Calculated properties

Calculations on monoclinic InSc<sub>2</sub>BN<sub>4</sub> in Cm, No. 8 (-0.75% isotropic strain within the (010) plane) with DFT-r2SCAN yield a calculated direct band gap of 1.329 eV.
With B3LYP, we obtain for tetragonal BaTiO<sub>3</sub> in P4mm, No. 99 a calculated direct band gap of 4.046 eV. When BaTiO3 (P4mm) is measured, the smallest direct gap is 3.05 eV (tetragonal, single crystal, 298 K, from k^2 extrapolation, optical absorption edge).
With LDA (VWN), we obtain for a freestanding sheet of ordered W<sub>0.5</sub>Mo<sub>0.5</sub>Te<sub>2</sub> a calculated direct band gap of 1.041 eV.
With HSE03, we obtain for tetragonal Cs<sub>2</sub>SnBrClI<sub>4</sub> in I4mm, No. 107 (+1.5% isotropic strain within the (001) plane) a calculated direct band gap of 1.244 eV.
Calculations on zinc-blende CdTe in F-43m (+1% uniaxial strain along [001], other dimensions held) with DFT-HSE06 yield a calculated direct band gap of 1.121 eV. Measurements on unstrained CdTe (F-43m) find a band gap of 1.44 eV.
Calculations on LaAgO2 in R-3m (at 5 GPa) with PBE+SOC yield a calculated direct band gap of 2.994 eV.
Calculations on periclase (MgO) with GW (G0W0@LDA) yield a calculated direct band gap of 7.190 eV. Measurements on it find a band gap of 7.6 eV.
With PBE0@PBE, we obtain for trigonal ordered Hf<sub>0.5</sub>Zr<sub>0.5</sub>S<sub>2</sub> in P-3m1, No. 164 (under an applied pressure of 4 GPa) a calculated direct band gap of 2.909 eV.